formula  space group  case  theory  remark  result  observed
NbV2Si6  C222  on the lattice of NbV2Ge6  r2SCAN  -  average DOS within approximately ±0.2 eV of the Fermi level 0.491 states/eV per atom  -
Cu3AgAl4O8  R-3m  -  HSE06  -  calculated band gap 3.3 eV  -
TiMnRh2  P4/mmm  -  LDA (VWN)  not the ground state  net spin moment 1.0 μB per atom  -
In2Al5As4P3  R3m  at 0.5 GPa  r2SCAN  -  calculated minimum direct energy gap 1.550 eV  -
ScGe2  Cmcm  -2.4% biaxial strain in the (001) plane  PBEsol  -  calculated band gap 0.0 eV  unstrained ScGe2 (Cmcm): band gap = 0 eV (a metal, no gap)
Fe6Ga2N  P4/mmm  -  PBEsol+SOC  -  average DOS within approximately ±0.2 eV of the Fermi level 0.775 states/eV per atom; maximum site-projected spin moment 2.250 Bohr magnetons; maximum absolute site-resolved orbital moment m_orb 0.057 Bohr magnetons  -
scheelite-type BaMoO4  I4_1/a  -1.5% uniaxial strain along [100]  r2SCAN  -  hole eff. mass (directional harmonic avg.) 3.124 m₀; strain energy 0.686 meV atom⁻¹; σ (uniaxial, tension positive) -0.754 GPa  -
Cr6N  P-31m  -  RPA@PBEsol  doubtful: it includes the strain energy of another functional's geometry  formation enthalpy 0.0 eV/atom  -
Zr2BC  Cmcm  -  r2SCAN  -  average DOS within approximately ±0.2 eV of the Fermi level 0.331 states/eV per atom; shear modulus (VRH average) 143.6 GPa; modulus of elasticity (Hill average) 347.6 GPa; Hill-averaged Poisson ratio 0.210; longitudinal sound speed in the polycrystalline material 7.877 km/s; v_t (polycrystal) 4.770 km/s  -
MgCdZnHgTe4  Pmm2  -  PBEsol  -  CBM effective mass 0.07 m₀  -
HgMnBr6  C2/m  -  HSE06  -  calculated band gap 0.5 eV  -
RuWO4  Cmmm  -  PET-OMAD-S (machine-learned potential)  -  mean atomic volume 11 Å³/atom  -
In2Al3As4Sb  I-4m2  -  PBEsol  -  CBM effective mass 0.06 m₀  -
GaAl2N2As  P3m1  -  N12  -  mean atomic volume 13 Å³/atom  -
CuSiS2Se  C2/m  -  LDA  -  average DOS within approximately ±0.2 eV of the Fermi level 0.583 states/eV per atom  -
Sr2HfTiSe6  P4mm  at 0.5 GPa  PBEsol  -  mean atomic volume 26 Å³/atom  -